Simulation summary

PtZnF$_{6}$ (space group No. 148), on the lattice of NiPtF6
functional: PET-OMat-S (machine-learned potential)
bulk modulus: 42 GPa

hcp Co (space group No. 194)
functional: MEAM (force field)
bulk modulus: 195 GPa
measured: bulk modulus = 191.4 GPa (hcp)

ZrSiO$_{4}$ (space group No. 65)
functional: GGA-PBE
bulk modulus: 231 GPa
measured: ZrSiO4 (zircon, I41/amd): bulk modulus = 227 GPa (single crystal, 298 K, assumed K' of 6.5; data considered anomalous, high-pressure X-ray diffraction)

alpha-Zr
functional: CHGNet 0.3.0 (machine-learned potential)
bulk modulus: 94 GPa
measured: bulk modulus = 89 GPa

Sn3Ge7 (space group R3m)
functional: PET-OMat-S (machine-learned potential)
bulk modulus: 47 GPa

GaAl3O6 (space group R-3)
functional: GGA-PBEsol
bulk modulus: 192 GPa

ordered CdSe$_{0.5}$Te$_{0.5}$ (space group No. 115)
functional: GGA-PBEsol
bulk modulus: 46 GPa

B$_{7}$N$_{6}$P (space group No. 119)
functional: PET-OMAD-S (machine-learned potential)
bulk modulus: 318 GPa

SnCdAs$_{2}$ (space group No. 166)
functional: MACE-MPA-0 (machine-learned potential)
bulk modulus: 61 GPa

NbP (space group Fm-3m)
functional: PET-OMat-S (machine-learned potential)
bulk modulus: 184 GPa
measured: NbP (I41md): bulk modulus = 207 GPa (synchrotron XRD in a diamond anvil cell)

PtCo$_{4}$Fe$_{3}$ (space group No. 65)
functional: MACE-MPA-0 (machine-learned potential)
bulk modulus: 204 GPa

rocksalt YAs, on the lattice of YP
functional: SevenNet-l3i5 (machine-learned potential)
bulk modulus: 107 GPa

ScN (space group No. 225), on the lattice of TiN
functional: GGA-PBEsol
bulk modulus: 428 GPa
measured: ScN (Fm-3m): bulk modulus = 221 GPa (powder, synchrotron XRD in a diamond anvil cell to 53.9 GPa)

KGe$_{3}$P$_{3}$ (space group No. 26)
functional: SevenNet-l3i5 (machine-learned potential)
bulk modulus: 17 GPa

BaMnSbBi (space group No. 139)
functional: GGA-PBE
bulk modulus: 36 GPa

Fe (space group Fm-3m)
functional: GGA-PBE
remark: doubtful
bulk modulus: 285 GPa
measured: Fe (Im-3m): bulk modulus = 168 GPa

ordered Si$_{0.5}$Sn$_{0.5}$ (space group No. 164)
functional: GGA-PBE
bulk modulus: 48 GPa

SnCdO$_{2}$ (space group No. 123)
functional: GGA-PBEsol
bulk modulus: 123 GPa

IrNi3GeSi3 (space group Pm)
functional: SevenNet-0 (machine-learned potential)
bulk modulus: 166 GPa

HfZrPb$_{2}$O$_{6}$ (space group No. 160)
functional: SevenNet-0 (machine-learned potential)
bulk modulus: 121 GPa

hexagonal NbSi$_{2}$
functional: MACE-MPA-0 (machine-learned potential)
bulk modulus: 229 GPa
measured: bulk modulus = 191.5 GPa (single crystal, resonant ultrasound spectroscopy)

Sc3Ru2 (space group P63/m)
functional: PET-MAD-S 1.6 (machine-learned potential)
bulk modulus: 103 GPa

SbNiO3 (space group R3)
functional: GGA-PBE
bulk modulus: 144 GPa

LaS (space group Fm-3m), on the lattice of LaSe
functional: GGA-PBEsol
bulk modulus: 53 GPa
measured: unstrained LaS (Fm-3m): bulk modulus = 89 GPa (powder, synchrotron X-ray diffraction in a diamond anvil cell)

Te (space group No. 221)
functional: GGA-PBEsol
bulk modulus: 59 GPa
measured: Te (trigonal, P3121): bulk modulus = 22 GPa

ZrTa5C6 (space group P-3m1)
functional: PET-OMAD-S (machine-learned potential)
bulk modulus: 290 GPa

Al$_{5}$GaN$_{6}$ (space group No. 6)
functional: GGA-PBEsol
bulk modulus: 200 GPa

ordered LiCl$_{0.8}$Br$_{0.2}$ (space group No. 139)
functional: PET-OMat-S (machine-learned potential)
bulk modulus: 29 GPa

TiSiO$_{4}$ (space group No. 69)
functional: rigid-ion Morse (force field)
bulk modulus: 98 GPa

YNbO4 (space group Cmmm)
functional: MACE-MPA-0 (machine-learned potential)
bulk modulus: 161 GPa

NbTaTiN$_{3}$ (space group No. 156)
functional: PET-OMat-S (machine-learned potential)
bulk modulus: 282 GPa

InSc$_{2}$Y$_{3}$N$_{6}$ (space group No. 6)
functional: PET-MAD-S 1.6+D3(BJ) (machine-learned potential)
bulk modulus: 168 GPa